## AgTaS3 (Pnma)
DFT-HSE06 results
calculated band gap E_g: 1.34 eV

## Ta2NbO7F (Cmmm)
DFT-HSE06 results
calculated band gap E_g: 2.33 eV

## AgTaO3 (R-3c)
DFT-r2SCAN results
calculated band gap E_g: 2.30 eV

## MgCd2MnTe4 (I-4)
DFT-HSE06 results
calculated band gap E_g: 2.31 eV

## K2ZnBe2Te4 (Pnma)
r2SCAN+rVV10 results
calculated band gap E_g: 2.64 eV

## MgCd2O3 (Cmc21)
DFT-HSE06 results
calculated band gap E_g: 2.28 eV

## GaAl5Se6 (C2/m)
DFT-HSE06 results
calculated band gap E_g: 1.82 eV

## Mg5InAl9Te20 (I-4)
DFT-HSE06 results
calculated band gap E_g: 2.79 eV

## Ca3AgZnAl11Te20 (P1)
DFT-r2SCAN results
calculated band gap E_g: 1.59 eV

## NaBaBe3As3 (P4/nmm)
DFT-HSE06 results
calculated band gap E_g: 0.68 eV

## Y4Zr3O12 (P-1)
DFT-HSE06 results
calculated band gap E_g: 5.83 eV

## BaAl2Ir2O7 (P63/m)
DFT-HSE06 results
calculated band gap E_g: 3.23 eV

## Na3ScF6 (R-3)
DFT-HSE06 results
calculated band gap E_g: 9.13 eV

## Ga3SbO6F2 (Cmmm)
G0W0 with spin-orbit coupling results
calculated band gap E_g: 4.25 eV

## Zn2W3O8 (P63mc), start: r²SCAN
GW (G0W0 from r2SCAN) results
calculated band gap E_g: 3.20 eV

## CsCdScSe3 (Cmcm)
DFT-r2SCAN results
calculated band gap E_g: 1.99 eV

## Mg3GeS4 (Cmmm)
r2SCAN+rVV10 results
calculated band gap E_g: 1.89 eV

## ZnAlPSe (R3m)
HSE06+D3 results
calculated band gap E_g: 2.86 eV

## MoO3 (R3c)
G0W0 with spin-orbit coupling results
calculated band gap E_g: 3.87 eV
experiment: MoO3 (orthorhombic alpha-MoO3, Pnma): band gap 3.2 eV

## CuGe6Te7 (R3)
r2SCAN+rVV10 results
calculated band gap E_g: 0.00 eV

## SrCo2O4 (Pmmn)
DFT-HSE06 results
calculated band gap E_g: 4.03 eV

## CuPS (Pbcn)
DFT-HSE06 results
calculated band gap E_g: 1.29 eV

## MnBe2P2 (P-4m2)
DFT-HSE06 results
calculated band gap E_g: 1.63 eV

## Ba4Zn3GeF16 (P1)
DFT-r2SCAN results
calculated band gap E_g: 4.76 eV

## K3AgMg4(AsO4)2(PO4)2·4H2O (P1)
DFT-HSE06 results
calculated band gap E_g: 4.74 eV

## CaAl2As2 (P63/mmc)
DFT-r2SCAN results
calculated band gap E_g: 0.56 eV

## LiAgAu2Ti2O6 (C2/m)
DFT-HSE06 results
calculated band gap E_g: 1.71 eV

## Zr2Ru4PbSn (P4/mmm)
DFT-r2SCAN results
calculated band gap E_g: 0.00 eV

## Cs2KYH6 (P21)
DFT-HSE06 results
calculated band gap E_g: 3.55 eV

## Cu2ZnIn2S5 (Cm)
DFT-HSE06 results
calculated band gap E_g: 1.19 eV

## Mg3B2N4 (C222)
DFT-HSE06 results
calculated band gap E_g: 3.83 eV

## Na2Sn(OH)6 (R-3)
DFT-HSE06 results
calculated band gap E_g: 5.45 eV